Simulation summary

- Na$_{3}$HF$_{2}$ in No. 164: LAK effective mass of electrons 0.55 m_e
- Na2Zn2PAs in P-6m2: DFT (PBEsol) (remark: without LO-TO splitting) top zone-centre optical mode 310 cm-1
- Hf2IrSi2 in Immm: DFT (r2SCAN) lowest zone-center optical phonon frequency (negative if imaginary) 117.2 cm-1
- ordered CsLaS$_{0.5}$Se$_{1.5}$ in No. 156: PET-MAD-S 1.6 (machine-learned potential) volume 35.1 Å3/atom
- ordered Ti$_{0.5}$Zr$_{0.5}$Se$_{0.5}$Te$_{1.5}$ in No. 156: PBEsol+DMFT largest lasting magnetic moment of any d shell in the paramagnetic regime 0.087 μB, instantaneous d-shell moment (maximum over sites) 1.510 μB, effective mass enhancement 1.043
- cesium zinc indium bromide CsZnInBr$_{6}$ in No. 149: DFT (PBEsol) volume 36.3 Å3/atom
- Cs2Rb2CdP2 in R-3m: DFT (PBEsol) harmonic mean of the directional hole effective masses 1.208 m_e, VRH shear modulus G 6.54 GPa, Young's modulus E in the Hill approximation 17.15 GPa, elastic stiffness coefficient c$_{11}$ 24.97 GPa, elastic stiffness coefficient c$_{12}$ 9.47 GPa
- intermetallic Hf$_{4}$RhZn in No. 123, +3% biaxial strain in (001), no Poisson relaxation: optB86b-vdW density of states N(E) averaged over approximately E$_{F}$ ± 0.2 eV 0.623 states/eV per atom, E$_{strain}$ 30.20 meV/atom, average in-plane normal stress (+ tensile, − compressive) 8.283 GPa
- sodium cobalt tin oxide Na$_{2}$CoSnO$_{4}$ in No. 10: DFT (r2SCAN) volume 11.4 Å3/atom
- ordered RbKSe$_{0.75}$S$_{0.25}$ in No. 6: MACE-MPA-0 (machine-learned potential) bulk modulus 17 GPa
- Al$_{2}$NiCu$_{2}$Zr$_{3}$Mg in No. 38: PET-OMat-S (machine-learned potential) (remark: without LO-TO splitting) top zone-centre optical mode 334 cm-1
- ScHfPtPd in F-43m: r2SCAN+D3(BJ)-ATM density of states N(E) averaged over approximately E$_{F}$ ± 0.2 eV 0.747 states/eV per atom, ⟨v$_{F}$⟩ 5.149 10⁵ m/s
- Tl$_{3}$AsO$_{4}$ in No. 173: DFT (LDA) (remark: doubtful: it includes the strain energy of another functional's geometry) formation energy -1.11 eV atom⁻¹
- MoSi2C3 in I-4m2: DFT (PBEsol) density of states N(E) averaged over approximately E$_{F}$ ± 0.2 eV 0.498 states/eV per atom, VRH shear modulus G 84.86 GPa, Young's modulus E in the Hill approximation 225.5 GPa, elastic stiffness coefficient c$_{11}$ 366.2 GPa, elastic stiffness coefficient c$_{12}$ 102.9 GPa, elastic stiffness coefficient c$_{13}$ 169.4 GPa
- intermetallic YPdAuAg in No. 22: DFT (LDA) density of states N(E) averaged over approximately E$_{F}$ ± 0.4 eV 0.409 states/eV per atom
- ordered Hg$_{0.75}$Zn$_{0.25}$S$_{0.75}$Te$_{0.25}$ in No. 160: PET-MAD-S 1.6 (machine-learned potential) formation energy -0.36 eV atom⁻¹
- calcium aluminum nitride Ca$_{2}$AlN$_{4}$ in No. 139: SevenNet-0 (machine-learned potential) formation energy 0.04 eV atom⁻¹
- Ca2SiGeO6 in Pmc21: MACE-MPA-0 (machine-learned potential) formation energy -2.75 eV atom⁻¹
- indium tantalum oxide InTaO$_{4}$ in No. 65: PET-OMAD-S+D3(BJ) (machine-learned potential) volume 12.2 Å3/atom; vs experiment: InTaO4 (P2/c): volume = 11.98 Å³/atom (diffraction)
- WIn2AsO8 in Cmmm, on the lattice of WIn2SbO8: DFT (r2SCAN) lowest zone-center optical phonon frequency (negative if imaginary) -201.8 cm-1
- orthorhombic TaLaO$_{4}$, uniaxial strain ε = -1% along [010]: DFT (r2SCAN) distance from La to its farthest first-shell neighbor 2.883 Å, average strain perpendicular to the loading direction 0.205 %
- scandium hafnium nitride Sc$_{2}$HfN$_{2}$ in No. 71: DFT (PBEsol) lowest zone-center optical phonon frequency (negative if imaginary) 161.4 cm-1, total EPC strength λ 0.365, electron mean free path λ (300 K) 5.902 nm
- ordered BaCaSi$_{0.5}$Ge$_{0.5}$S$_{4}$ in No. 6: r2SCAN+D3(BJ)-ATM harmonic mean of the directional hole effective masses 0.819 m_e, maximum zone-centre vibrational frequency of the computational cell 556.0 cm-1
- K$_{3}$H$_{2}$F in No. 164: r2SCAN+D3(BJ)+SOC effective mass of electrons 0.57 m_e